DFT results

- Li3FeN2 (space group P1): r²SCAN density 3.16 g cm⁻³, crystal binding energy relative to isolated atoms 3.67 eV per atom
- RbCo2Ni2As2 (space group R-3m): r²SCAN density 6.35 g cm⁻³, crystal binding energy relative to isolated atoms 3.83 eV per atom, Fermi-level density of states 0.66 per eV per atom
- ordered Ba0.5Sr0.5AgAs (space group #164): HSE06 E_f -0.90 eV per atom
- RaSrLuTaO6 (space group #82): r²SCAN volume per atom 14.6 Å³/atom
- MnFeNi2Sb2 (space group P-4m2): r2SCAN+rVV10 volume per atom 16.7 Å³/atom
- FeTcF7 (space group #8): r2SCAN+U E_f -2.44 eV per atom
- NiIrO4 (space group #65): r2SCAN+U density 8.42 g cm⁻³, Fermi-level density of states 0.25 per eV per atom
- Fr2CuVS4 (space group #70): r2SCAN+rVV10 E_f -1.21 eV per atom
- Fe2GaGe2 (space group C2/m): r²SCAN maximum local magnetic moment 2.33 μB, magnetization 0.00 T, absolute value of the spin polarization at EF 0.0 %, ferromagnetic stabilization energy relative to the lowest competing magnetic order -55 meV per magnetic atom
- Ca3GaP3 (space group #62): r2SCAN+rVV10 E_f -1.20 eV per atom
- HfMnP (space group #189): r²SCAN (remark: the magnetic order is undecided) magnetic moment 0.00 μ_B/atom; vs experiment: HfMnP (orthorhombic TiNiSi-type, Pnma): saturation moment per atom = 0.6667 μB (2 K, magnetometry)
- CaCo3Cu2As3 (space group Cmcm): r2SCAN+rVV10 magnetic moment 0.00 μ_B/atom